ScCu2GaO4 (P-3m1) | PBEsol | atomic volume: 11.8 Å3/atom
Ti4Si2CN (P-3m1) | r2SCAN+SOC | atomic volume: 12.6 Å3/atom
Zr3AgZn2 (P4/mmm), (001) in-plane biaxial strain of -1.6% | PBEsol | atomic volume: 18.4 Å3/atom
Al2Se3 (Cc), (001) in-plane biaxial strain of +1% | r2SCAN+rVV10 | atomic volume: 25.2 Å3/atom; vs measured: unstrained Al2Se3 (Cc): volume 24.63 Å³/atom (diffraction)
cubic Pt3Al | r2SCAN+SOC | atomic volume: 14.7 Å3/atom
TeO2 (Fdd2) | PBEsol (remark: doubtful: it relaxed to a cell whose proportions differ from the given one's by over 8%) | atomic volume: 15.6 Å3/atom; vs measured: TeO2 (P41212): volume 14.70 Å³/atom (diffraction)
LaNiAl4Ge2 (R-3m) | SevenNet-l3i5 (machine-learned potential) | atomic volume: 19.9 Å3/atom
ZrV2C2 (R-3m) | r2SCAN+SOC | atomic volume: 11.8 Å3/atom
ZrFeRhGa (F-43m), under 6 GPa pressure | SCAN | atomic volume: 14.1 Å3/atom
AgCuZnSiSe4 (I-4), (100) in-plane biaxial strain of +1% | HSE12 | atomic volume: 23.0 Å3/atom
SrAl2GaSi (I4mm) | LDA+U | atomic volume: 19.6 Å3/atom
InAl2BP4 (R3m) | MACE-MPA-0 (machine-learned potential) | atomic volume: 19.9 Å3/atom
CuAl2 (Cmmm) | HSE06 | atomic volume: 14.7 Å3/atom; vs measured: CuAl2 (I4/mcm): volume 14.96 Å³/atom (diffraction)
NaMgBN2 (I-4m2) | r2SCAN | atomic volume: 14.7 Å3/atom
Mg2Pb3S3Se2 (R-3m) | LDA | atomic volume: 22.8 Å3/atom
Hf3VPt4 (I4mm) | PBEsol | atomic volume: 17.1 Å3/atom